DFT results

At the HSE level, Th$_{3}$AsN$_{3}$ [R-3] shows a computed band gap of 0.97 eV.

At the HSE level, the calcium vanadium oxide Ca$_{2}$V$_{2}$O$_{7}$ [P-1] shows a computed band gap of 4.67 eV. Experiment gives it a band gap of 2.67 eV (powder, UV-visible absorption edge).

According to HSE, KAgHfTe3 [P21/m] has a computed band gap of 0.69 eV.

According to HSE, the potassium palladium selenide KPd$_{2}$Se$_{3}$ [P-3m1] has a computed band gap of 1.16 eV.

At the HSE level, YBi2O4Br [P4/mmm] shows a computed band gap of 2.23 eV.

According to an optimally tuned hybrid, brookite TiO$_{2}$ [Pbca] has a computed band gap of 4.05 eV. In the lab, it shows a band gap of 3.2 eV (brookite, direct).

According to r²SCAN, the iron cobalt germanide FeCo$_{3}$Ge [R-3m] has a computed band gap of 0.00 eV.

At the HSE level, Ag$_{6}$SbF$_{12}$ [R-3] shows a computed band gap of 0.00 eV.

At the r²SCAN level, β-Zn$_{2}$P$_{2}$O$_{7}$ shows a computed band gap of 4.56 eV.

At the HSE level, RbC2O2 [C2/m] shows a computed band gap of 4.20 eV.

According to HSE, the barium tin oxide BaSn$_{2}$O$_{3}$ [C2/c] has a computed band gap of 1.74 eV.

At the HSE level, ScTa(AsO4)2(SO4) [Cc] shows a computed band gap of 5.23 eV.